Calculated properties

Au4 Cs2 K1 Rb1 Se4 in Imm2, orthorhombic, +2% uniaxial deformation along [100], cell otherwise fixed | HISS | calculated Eg^dir 3.164 eV
wurtzite GaP, under biaxial strain of -2.25% in the (11-20) plane | GW (G0W0@HSE06) | calculated Eg^dir 2.309 eV; vs experiment: GaP (P63mc): band gap 2.19 eV (nanostructure, film, 10 K, photoluminescence excitation)
Hf1 Na2 Rb2 Te4 in C222, orthorhombic | DFT (LDA) | calculated Eg^dir 1.661 eV
Ca1 O1 Sr1 Te1 in P63mc, hexagonal | DFT-HSE06 | calculated Eg^dir 2.280 eV | directionally averaged hole effective mass (harmonic mean) 0.671 m₀ | modulus of rigidity (Hill average) 18.02 GPa | polycrystalline Young's modulus (Hill) 47.25 GPa | C11 57.00 GPa | C12 31.21 GPa